Simulation summary

MgZnO₂ (space group #156) (+3% [0001] uniaxial strain) was studied in PBEsol (remark: doubtful), where its hole mass (harmonic mean over directions) equals 0.750 m_e.
Within PBE, ScInGaN3 (space group P3m1) is found to have a mean electron effective mass of 0.38 electron masses.
Within PBE, ScInN₂ (space group #156) is found to have a calculated smallest direct gap of 1.527 eV.
Measurements on unstrained GaAs (F-43m) find a volume of 22.59 Å³/atom (diffraction). gallium arsenide (-0.5% [110] uniaxial strain) was studied in r2SCAN, where its volume equals 23 Å³ per atom.
Within PET-OMat-S (machine-learned potential), WPdSi (space group #216) is found to have a volume of 17 Å³ per atom.
As measured, NbC (Fm-3m) has a volume of 11.16 Å³/atom (diffraction). niobium carbide (space group #221) was studied in PET-OMat-S (machine-learned potential), where its volume equals 14 Å³ per atom.
Ag2In (space group R-3m) was studied in r2SCAN, where its resistivity times mean free path, ρλ (along c) equals 10.19 10⁻¹⁶ Ω m².
Within PET-MAD-S 1.6 (machine-learned potential), Ca₃MgS₄ (space group #221) is found to have a volume of 22 Å³ per atom.
Experiment gives unstrained YPt3 (Pm-3m) a volume of 16.93 Å³/atom (diffraction). Within PET-OMAD-S (machine-learned potential), AuCu3-type YPt₃ (+2% (001) biaxial strain) is found to have a volume of 17 Å³ per atom.
Within PBE+D3(BJ), B₂NP (space group #38) is found to have a longest distance from P to its first shell of neighbours of 2.012 Å.
fluorite-type vanadium dihydride was studied in r2SCAN, where its density of states within about 0.2 eV of the Fermi level equals 0.460 states/eV per atom, its mean Fermi velocity equals 3.538 10⁵ m/s, its Drude plasma energy (mean over directions) equals 5.136 eV and its resistivity times mean free path, ρλ (mean over directions) equals 7.106 10⁻¹⁶ Ω m².
Ge3Si (space group P-4m2) (-1.5% biaxial strain in the (001) plane) was studied in PBE, where its calculated band gap equals 0.2 eV.
Within PBEsol, Nb₂Hf₂C₃ (space group #139) is found to have a density of states within about 0.2 eV of the Fermi level of 0.629 states/eV per atom, a shear modulus (Hill average) of 136.2 GPa, a Young's modulus (Hill average) of 343.3 GPa, an elastic constant C11 of 446.8 GPa, an elastic constant C12 of 150.7 GPa and an elastic constant C13 of 117.6 GPa.
Within PBE, zinc-blende boron nitride (+1.2% [001] uniaxial strain) is found to have an energy relative to the unstrained cell of 1.792 meV/atom and a uniaxial stress, positive in tension of 8.644 GPa.
TiAlN₂ (space group #122) was studied in PET-OMAD-S (machine-learned potential), where its volume equals 11 Å³ per atom.
Experiment gives CoSi2 (Fm-3m) a volume of 12.87 Å³/atom (diffraction). Within PET-OMat-S (machine-learned potential), CaF2-type cobalt disilicide is found to have a volume of 13 Å³ per atom.
Within MS2, TaMo (space group #129) is found to have a volume of 16 Å³ per atom.
Within PET-OMAD-S (machine-learned potential), LaScO3 (space group P-6m2) is found to have a shear modulus (Hill average) of 37.43 GPa, a Young's modulus (Hill average) of 102.1 GPa, an elastic constant C11 of 160.6 GPa, an elastic constant C12 of 112.0 GPa, an elastic constant C13 of 64.24 GPa and an elastic constant C33 of 347.4 GPa.
MgGeN2 (space group R3m) (-2.4% biaxial strain in the (0001) plane) was studied in PBEsol, where its transverse speed of sound in a polycrystal equals 3.967 km/s and its elastic Debye temperature equals 584.9 K.
NiAs-type magnesium sulfide (space group #194) was studied in HSE06, where its calculated smallest direct gap equals 4.743 eV.
antifluorite sodium selenide (space group #225) (-3% [001] uniaxial strain) was studied in PBEsol, where its lowest optical phonon at the zone centre (negative if imaginary) equals 160.2 cm⁻¹, its mean lattice thermal conductivity at 300 K equals 4.626 W/(m K), its lattice thermal conductivity across the c axis at 300 K equals 4.675 W/(m K), its lattice thermal conductivity along the c axis at 300 K equals 4.527 W/(m K) and its mean lattice thermal conductivity at 300 K with a single isotope of each element equals 4.678 W/(m K).
Experimentally, unstrained V (Im-3m) has a plasma energy of 5.29 eV (from infrared Drude fit, optical), a plasma energy of 5.2 eV and a plasma energy of 5.16 eV (Drude fit by eye to infrared optical constants). bcc vanadium (-0.5% (001) biaxial strain) was studied in r2SCAN, where its density of states within about 0.2 eV of the Fermi level equals 1.654 states/eV per atom, its mean Fermi velocity equals 4.152 10⁵ m/s, its Drude plasma energy (mean over directions) equals 8.247 eV, its Drude plasma energy (in the basal plane) equals 8.273 eV, its Drude plasma energy (along c) equals 8.194 eV and its resistivity times mean free path, ρλ (mean over directions) equals 3.506 10⁻¹⁶ Ω m².
Within PBEsol, Mo₃Al₅ (space group #123) (lattice parameters set to Nb₃Al₅ values) is found to have a density of states within about 0.2 eV of the Fermi level of 0.905 states/eV per atom.
Measurements on KTaO3 (Pm-3m) at ambient pressure find a band gap of 3.6 eV (powder, diffuse reflectance absorption spectroscopy). cubic potassium tantalate (P = 2 GPa) was studied in HSE06@PBE, where its calculated band gap equals 4.0 eV.